crystal & space group & theory & computed electronic band gap [eV] & experimental value \\
\hline
Ba2HfO4 & I4/mmm & HSE & 4.85 & - \\
ZrNiAl & P-62m & r²SCAN & 0.00 & - \\
AlGeTe3 & R-3 & r2SCAN+rVV10 & 1.37 & - \\
MgGaAlTe4 & I-4 & DD-RSH-CAM with spin-orbit coupling & 2.31 & - \\
Sc11Ir4 & Fm-3m & r²SCAN & 0.00 & - \\
Sr3Al2Sn2 & Immm & r²SCAN & 0.00 & - \\
SrGa2As2O7 & R32 & HSE & 5.38 & - \\
Ba2S3 & I41md & HSE & 2.60 & - \\
La2TiO5 & Pnma & HSE & 5.12 & - \\
Cd2ZnS3 & Imm2 & HSE & 2.37 & - \\
wurtzite AlN & - & HSE & 5.60 & band gap = 6.2 eV (adamantine, 300 K) \\
Cu2BeGeSe4 & I-4 & DD-r2SCANH with spin-orbit coupling & 1.17 & - \\
YZr5N6 & C2/m & r²SCAN & 0.00 & - \\
SrS3 & Pmma & HSE & 1.24 & - \\
ZnC4H2O4·2H2O & P21/c & DD-RSH-CAM with spin-orbit coupling & 5.88 & - \\
GaPO4 & P6222 & G0W0 with spin-orbit coupling & 8.35 & GaPO4 (P3121): band gap = 7.1 eV \\
Mg2AsN3 & Cmc21 & an optimally tuned hybrid with spin-orbit coupling & 4.76 & - \\
scheelite ZrGeO4 & - & HSE & 5.78 & - \\
BaY2F8 & C2/m & evGW0 & 12.09 & - \\
ordered Cd0.2Zn0.8S & I-4 & G0W0 with spin-orbit coupling & 3.32 & Cd0.2Zn0.8S (alloy, F-43m): band gap = 3.25 eV (film, 190 nm, optical absorption) \\
beta-quartz-type AlPO4 & - & DD-RSH-CAM & 10.87 & AlPO4 (phase not stated): optical gap = 8.1 eV \\
La4Al6O15 & C2/c & evGW0 & 8.15 & - \\
Lu3BC3 & Cmcm & r2SCAN+rVV10 & 0.00 & - \\
Ba2HgIn3 & Cm & r²SCAN & 0.00 & - \\